DFT results

Calculations on intermetallic Ca₂Pt₂Hg in Immm (on the lattice of Ca2Pt2Zn) with PBEsol yield an electronic density of states near the Fermi level (within about 0.2 eV) of 0.429 states/eV per atom, a G_VRH of 31.90 GPa, a Hill Young's modulus E_H of 87.90 GPa, a polycrystalline Poisson's ratio ν (Hill average) of 0.378, an isotropic aggregate V_P of 3.856 km/s and a polycrystalline shear wave velocity of 1.710 km/s.
With PBEsol, we obtain for the barium zirconium arsenide BaZrAs₂ in P6₃/mmc (+1% biaxial strain in the (10-10) plane) an electronic density of states near the Fermi level (within about 0.2 eV) of 0.209 states/eV per atom, a total energy per atom referenced to zero strain of 1.827 meV/atom and a mean in-plane stress σ_∥ (positive = tensile) of 1.153 GPa.
With SG4, we obtain for Cu₂ZnSnS₃Se in Cc (+2% biaxial strain in the (001) plane) an electronic density of states near the Fermi level (within about 0.4 eV) of 0.308 states/eV per atom, a total energy per atom referenced to zero strain of 4.876 meV/atom and a mean in-plane stress σ_∥ (positive = tensile) of 2.030 GPa.
Calculations on Hf2Co7 in C2/m with r2SCAN yield a formation energy of -0.20 eV atom⁻¹.
Calculations on tin monoxide in Pca2₁ with SCAN+rVV10 yield an electron band mass of 0.48 m₀.
Calculations on Al₃SbAs₂ in P3̄m1 (P-3m1 order with 33% unlike pairs) with LDA yield an electronic density of states near the Fermi level (within about 0.4 eV) of 0.323 states/eV per atom.
Calculations on Ba₂TlSbO₆ in P4/mmm (P4/mmm order with 33% unlike pairs) with SCAN (remark: doubtful: it includes the strain energy of another functional's geometry) yield a relative energy vs. Fm3̄m ordering of 66.34 meV/atom.
With r2SCAN, we obtain for the potassium rhenium bromide KReBr₆ in R3̄ (-1% biaxial strain in the (0001) plane) a perpendicular strain ε_⊥ along the (0001) normal of 0.725 %.
With rev-vdW-DF2, we obtain for Hf₂ZrSe₄Te₂ in P3̄m1 (+1% biaxial strain in the (0001) plane) an atomic volume of 27.1 A^3/atom.
Calculations on ZrAgSn in I4/mmm with MACE-MPA-0 (machine-learned potential) yield a formation energy of -0.31 eV atom⁻¹.
With r2SCAN+rVV10, we obtain for quaternary Heusler CrFeCoGe in F-43m (+1.6% biaxial strain in the (001) plane, other dimensions held) (remark: doubtful: the cells may be in different spin or electronic states, so their differences needn't come from the stated change) an electronic density of states near the Fermi level (within about 0.2 eV) of 0.541 states/eV per atom and a mean in-plane stress σ_∥ (positive = tensile) of 6.254 GPa.
Calculations on the potassium thallium bromide KTlBr₂ in R3̄m with SevenNet-0 (machine-learned potential) yield a bulk modulus K of 13 GPa.
Calculations on TiSSe in I2₁2₁2₁ (+2% uniaxial strain along [010]) with PBEsol yield a largest Ti–ligand distance in the first coordination shell of 2.387 angstrom and a mean transverse strain ε_trans of -0.306 %.
Calculations on carbon disulfide in Pnma with r2SCAN+D3(BJ) yield a calculated E_g (direct) of 3.316 eV.
With r2SCAN, we obtain for SnGe₂O₆ in P3̄1m a G_VRH of 128.7 GPa, a Hill Young's modulus E_H of 325.8 GPa, a c11 of 425.4 GPa, a c12 of 166.9 GPa and a c13 of 146.3 GPa.
Calculations on Ti3VO8 in Immm (-0.75% biaxial strain in the (100) plane) with r2SCAN yield a highest spin moment of any atom of 0.974 μB, a total energy per atom referenced to zero strain of 1.568 meV/atom and a mean in-plane stress σ_∥ (positive = tensile) of -2.947 GPa.
Calculations on the potassium ruthenium oxide KRuO₃ in P2₁/c (+1% biaxial strain in the (001) plane, other dimensions held) with r2SCAN+D3(BJ)-ATM yield a net magnetic moment μ of 0.20 μ_B/atom.
With PET-OMat-S (machine-learned potential), we obtain for the iron indium nitride Fe₇InN₂ in Fm3̄m (+0.75% biaxial strain in the (001) plane) a total energy per atom referenced to zero strain of 1.206 meV/atom and a mean in-plane stress σ_∥ (positive = tensile) of 2.185 GPa.
With PBEsol, we obtain for intermetallic V₃W₅ in Im3̄m a bulk modulus K of 281 GPa.
Experimentally, MnAlGe (P4/nmm) has a volume of 15.15 Å³/atom (diffraction). With r2SCAN, we obtain for MnAlGe in Pmmn (spins up-down-up-down) (remark: doubtful) an atomic volume of 15.8 A^3/atom.
Calculations on Co3Zn in R-3m with LDA yield a net magnetic moment μ of 1.05 μ_B/atom.
Calculations on SnSbSe in Pnna (on the lattice of SnAsSe) with LDA yield a calculated band gap of 0.77 eV.
Calculations on the cobalt palladium silicide CoPdSi₄ in R3̄m with PET-OMat-S (machine-learned potential) yield a bulk modulus K of 140 GPa.
Calculations on Ba4SbAsBr2 in I-4m2 with PBEsol (remark: without LO-TO splitting) yield a highest phonon wavenumber at q = 0 (without LO–TO splitting) of 138 cm⁻¹.